Task: estimate the DFT (PBEsol) result for Ti₂Fe₄PbC (R3̄m).
Answer: calculated density 8.960 g/cm3, ⟨d_NN⟩ 2.143 angstrom, unit-cell parameter a 4.138 angstrom, c-axis lattice parameter 20.18 angstrom and average Pb-site bond length (14 nearest neighbors) 2.882 angstrom

Q: What does DFT (r2SCAN) give for Tl₂Na₃Ag₃Se₄ (Cm) (remark: doubtful)?
A: The conduction-band effective mass is 0.56 m_e.

In experiments on CaSnO3 (R-3) at ambient pressure, the volume is 13.29 Å³/atom (diffraction).
Task: estimate the rigid-ion Morse (force field) result for ilmenite-type CaSnO₃ (pressure: 6 GPa).
Answer: atomic volume 12.9 A^3/atom

Task: estimate the GFN1-xTB (tight binding) result for Si₂CGe (Cm) ((010) biaxial strain, ε = -3.6%).
Answer: atomic volume 15.4 A^3/atom

Q: What does DFT (PBEsol) give for purple gold (AuAl₂) (remark: without LO-TO splitting)?
A: The highest optical phonon frequency at Γ is 269 cm^-1.

Task: estimate the HSE06@PBE result for NaLiTa₂O₆ (R3) ((101̄0) biaxial strain, ε = -2%).
Answer: computed bandgap 5.18 eV

Q: What does SevenNet-l3i5 (machine-learned potential) give for HfZr₃C₄ (C2/m) ((010) biaxial strain, ε = +3%)?
A: The atomic volume is 13.6 A^3/atom.

Task: estimate the Tersoff (force field) result for Ge₅Si₉ (Imm2) (shear strain of +2.25% between the [100] and [001] directions).
Answer: strain energy E_s 2.265 meV atom⁻¹ and σ_shear 1.539 GPa